When Ba<sub>3</sub>PtO<sub>4</sub> [I4/mmm] is calculated with PET-MAD-S 1.6 (machine-learned potential), the G<sub>Hill</sub> is 29.37 GPa, the Young's modulus E in the Hill approximation is 79.59 GPa, the second-order elastic constant C<sub>11</sub> is 209.1 GPa, the second-order elastic constant C<sub>12</sub> is 121.5 GPa, the second-order elastic constant C<sub>13</sub> is 28.41 GPa and the second-order elastic constant C<sub>33</sub> is 120.7 GPa.
When Co<sub>5</sub>IrNi<sub>3</sub> [P31m] is calculated with DFT-HSE06 (remark: doubtful: the cell isn't fully relaxed), the density of states within about 0.2 eV of the Fermi energy is 0.303 states/eV per atom, the near-E<sub>F</sub> spin polarization is -15.95 % and the maximum local spin moment is 2.198 Bohr magnetons.
We ran PET-OMat-S (machine-learned potential) on SiGe [Pmna] and found that its ω<sub>max</sub>(Γ) of the simulation cell is 480.0 cm⁻¹.
We ran SCAN on ReAlSn [I4mm] and found that its average volume per atom is 16.1 A^3/atom.
When Au2HgSiS2Se2 [C2] is calculated with DFT-r2SCAN, the static dielectric constant κ is 8.5.
When Li<sub>4</sub>CuNBrCl [Imm2] (ε<sub>biax</sub> = +0.5% in the (010) plane) is calculated with DFT-PBEsol (remark: doubtful), the one-third of the trace of the high-frequency dielectric tensor is 4.607 and the n<sub>avg</sub> (long-wavelength limit, mean over directions) is 2.146.
When ZnSnF<sub>6</sub> [R-3] (ε<sub>biax</sub> = +1.5% in the (0001) plane) is calculated with DFT-PBEsol, the average volume per atom is 14.0 A^3/atom. In the lab, unstrained ZnSnF6 (R-3) shows a volume of 13.55 Å³/atom (diffraction).
When SrCdAsI [R-3m] (ε<sub>biax</sub> = -2% in the (0001) plane) is calculated with r2SCAN+D3(BJ), the min. optical phonon freq. at Γ (imag. as negative) is 29.36 cm⁻¹.
We ran DFT-PBEsol on Ca<sub>2</sub>LaTaO<sub>6</sub> [R-3] and found that its min. optical phonon freq. at Γ (imag. as negative) is 117.1 cm⁻¹, its one-third of the trace of the high-frequency dielectric tensor is 4.436, its n<sub>avg</sub> (long-wavelength limit, mean over directions) is 2.106 and its birefringence n<sub>∥</sub> − n<sub>⊥</sub> relative to the optic axis is -0.004.
When Ba<sub>3</sub>Al<sub>2</sub> [P-3m1] (lattice parameters set to Ba<sub>3</sub>Mg<sub>2</sub> values) is calculated with WC, the calculated energy gap is 0.00 eV.
When CsKH<sub>4</sub>N<sub>2</sub> [Pm] is calculated with PET-OMAD-S (machine-learned potential), the min. optical phonon freq. at Γ (imag. as negative) is -96.56 cm⁻¹.
We ran MACE-MPA-0 (machine-learned potential) on TlScF<sub>6</sub> [R-3] (15 GPa) and found that its average volume per atom is 12.1 A^3/atom.